DFT results

Crystal	Symmetry	Case	Functional	Remark	Result	expt.
α-magnesium antimonide	-	under 3 GPa	PBEsol	doubtful	CTE perpendicular to c at 300 K 12.30 ppm/°C; linear expansion coefficient α∥c at 300 K 13.47 ppm/°C	Mg3Sb2 (trigonal, CaAl2Si2-type, P-3m1) at ambient pressure: linear thermal expansion coefficient = 18.8 10⁻⁶/K (in the basal plane, 299 to 770 K, multi-temperature synchrotron powder XRD), linear thermal expansion coefficient = 24.2 10⁻⁶/K (along c, 299 to 770 K, multi-temperature synchrotron powder XRD)
CuBr (copper(I) bromide)	P63mc	-	PBEsol	doubtful	CTE perpendicular to c at 300 K 11.27 ppm/°C	CuBr (F-43m): linear thermal expansion coefficient = 15.4 10⁻⁶/K (300 K)